DFT results

DD-r²SCANH predicts that Zn₄MgSSe₄ in I4̄m2 (uniaxially strained by +1% along [001]) has a theoretical minimum direct band gap of 3.187 eV.
PBEsol predicts that In₃MgBa₂ in Cm (at p = 1 GPa) has a near-Fermi-level density of states (DOS, window half-width ≈ 0.2 eV) of 0.580 states/eV per atom.
SevenNet-0 (machine-learned potential) gives InSc₃Sr₂O₈ in Cm a min. optical phonon freq. at Γ (imag. as negative) of 76.08 cm⁻¹.
PBEsol predicts that Pd₃Ti₃GeSi₂ in P6̄2m has a near-Fermi-level density of states (DOS, window half-width ≈ 0.2 eV) of 0.553 states/eV per atom, a Voigt–Reuss–Hill shear modulus of 79.92 GPa, a Hill Young's modulus EH of 208.2 GPa, a C11 of 274.1 GPa, a C12 of 121.2 GPa and a C13 of 140.1 GPa.
r²SCAN gives Zr₂CO in R3̄m (ε = +1% along [0001], all other strain components zero) an electrical resistivity at 300 K of 17.6 μΩ·cm.
r²SCAN predicts that HgO₂ in Pa3̄ has a min. optical phonon freq. at Γ (imag. as negative) of 39.97 cm⁻¹.
CAM-B3LYP gives Hg₅S₄Te in P3m1 a theoretical VBM–CBM gap of 1.63 eV.
r²SCAN predicts that Sn₂ZnY in P4/nmm (biaxially strained by +1% in the (001) plane) has a near-Fermi-level density of states (DOS, window half-width ≈ 0.2 eV) of 0.378 states/eV per atom, a strain energy Es of 1.729 meV per atom and an average in-plane normal stress (+ tensile, − compressive) of 1.249 GPa.
HSE06 predicts that Ag₂SrBaP₂ in P3̄m1 (-3.6% equibiaxial strain in (0001), other strain components zero) has a theoretical minimum direct band gap of 1.146 eV, a strain energy Es of 37.91 meV per atom and an average in-plane normal stress (+ tensile, − compressive) of -7.862 GPa.
r²SCAN predicts that VLaNaO₄ in P4/nmm (remark: not the ground state) has a lattice constant a of 3.766 Å, a unit cell dimension c of 12.64 Å, a calculated density of 5.126 g cm⁻³, an average nearest-neighbor distance of 2.044 Å, a shortest bond length from O to its first coordination sphere of 1.670 Å and a first-shell O bond distance (max.) of 2.873 Å.
PET-MAD-S 1.6 (machine-learned potential) predicts that GaNaRb₂I₄ in P2/m (at p = 2 GPa) has a mean atomic volume of 37.2 Å3/atom.
PBEsol predicts that Sc2Ga2AlN5 in R3m has a hole effective mass (harmonic mean over directions) of 0.664 m_0, a Voigt–Reuss–Hill shear modulus of 127.9 GPa, a Hill Young's modulus EH of 322.9 GPa, a C11 of 452.3 GPa and a C12 of 133.7 GPa.
Experiment gives MgSiN2 (Pna21) a smallest direct gap of 6.35 eV (film, optical transmittance). GW (G0W0@HSE06) gives chalcopyrite MgSiN₂ in I4̄2d a theoretical minimum direct band gap of 5.429 eV.
r²SCAN gives Al₅BN₆ in P31m (uniaxially strained by +2% along [0001]) a lattice constant a of 5.218 Å, a unit cell dimension c of 4.924 Å, a calculated density of 3.286 g cm⁻³, an average nearest-neighbor distance of 1.771 Å, a shortest bond length from B to its first coordination sphere of 1.632 Å and a first-shell B bond distance (max.) of 1.646 Å.
GAM gives CuScTe₂ in P4̄2₁m an effective mass of electrons of 1.73 m_0.
r²SCAN gives Ca₂SrO₃ in P3̄m1 (at p = 2 GPa) a min. optical phonon freq. at Γ (imag. as negative) of 125.5 cm⁻¹, an average κL at 300 K of 11.57 W m-1 K-1, a lattice contribution to the thermal conductivity normal to the c axis at 300 K of 12.38 W m-1 K-1, a c-axis phonon thermal conductivity κph at T = 300 K of 9.963 W m-1 K-1 and an average κL at 300 K (isotopically pure) of 11.71 W m-1 K-1.
PET-OMAD-S (machine-learned potential) predicts that Rh₂MgSi in Fm3̄m has a K0 of 191 GPa.
r²SCAN predicts that SnSrK₂S₄ in I4̄2m (biaxially strained by -3% in the (001) plane) has a lattice constant a of 7.469 Å, a unit cell dimension c of 7.380 Å, a calculated density of 3.330 g cm⁻³, an average nearest-neighbor distance of 2.655 Å, a shortest bond length from K to its first coordination sphere of 3.098 Å and a first-shell K bond distance (max.) of 3.735 Å.
MACE-MPA-0 (machine-learned potential) predicts that Hf2NbC3 in P-3m1 (+1.6% uniaxial strain along [0001], other dimensions held) has a strain energy Es of 5.233 meV per atom and a σ_uniaxial (tensile > 0) of 8.516 GPa.
HSE06 predicts that AuYO₂ in R3̄m has a photon energy at which the absorption coefficient reaches 10 μm⁻¹ of 3.744 eV, a reflectance at 589 nm of 14.05 %, a n at 589 nm of 2.199, an imaginary refractive index (589 nm) of 0.000 and an imaginary refractive index (193 nm) of 0.604.
In experiments on unstrained MnCo2Ge (L21, Fm-3m), the saturation moment per atom is 1.28 μB (spontaneous magnetisation at 4.2 or 5 K). PBEsol predicts that MnCo2Ge in Fm-3m (+1.6% uniaxial strain along [111]) has a net magnetization of 1.25 μB per atom.
r²SCAN gives PtMo₂HfS₈ in C2/m a min. optical phonon freq. at Γ (imag. as negative) of -63.83 cm⁻¹.
HSE06 predicts that GaAcF₆ in R3̄m has a lattice constant a of 7.161 Å, a unit cell dimension c of 6.960 Å, a calculated density of 6.620 g cm⁻³, an average nearest-neighbor distance of 1.983 Å, a shortest bond length from Ga to its first coordination sphere of 1.886 Å and a first-shell Ga bond distance (max.) of 1.886 Å.
G0W0+BSE gives K2NiF4-type SnBa₂O₄ a n at 589 nm including e–h interaction of 2.079.
r²SCAN predicts that AlCuPdRh in F4̄3m (biaxially strained by +1% in the (111) plane) has a lattice constant a of 5.982 Å, a calculated density of 9.304 g cm⁻³, an average nearest-neighbor distance of 2.559 Å, a shortest bond length from Cu to its first coordination sphere of 2.565 Å, a first-shell Cu bond distance (max.) of 2.599 Å and a perpendicular strain ε⊥ along the (111) normal of -0.683 %.
r²SCAN gives scheelite NbLaO₄ (ε = +3% along [001], all other strain components zero) an average nearest-neighbor distance of 1.976 Å, a shortest bond length from O to its first coordination sphere of 1.869 Å and a first-shell O bond distance (max.) of 1.869 Å.
r²SCAN predicts that Sn5S2Se2Te in R3m (+2.4% biaxial strain in the (10-10) plane, other dimensions held) (remark: doubtful: two programs disagree under PBEsol) has an average nearest-neighbor distance of 2.846 Å, a shortest bond length from Sn to its first coordination sphere of 2.751 Å and a first-shell Sn bond distance (max.) of 3.420 Å.
r²SCAN predicts that RhBa₂ in Fm3̄m has a mean atomic volume of 35.2 Å3/atom.
PBEsol predicts that MgZn3Se2STe in Cm has a transverse elastic wave velocity in the polycrystal of 2.230 km s⁻¹ and an elastic Debye temperature θD of 258.6 K.
DD-r²SCANH gives Rb6OTe2 in Fm-3m (on the lattice of Cs6OTe2) a theoretical minimum direct band gap of 2.816 eV.
HSE06 predicts that GeSbO2I in I4mm has a mean atomic volume of 19.2 Å3/atom.
HSE06+D3 predicts that S in Cmme (at p = 0.5 GPa) has a theoretical minimum direct band gap of 1.827 eV.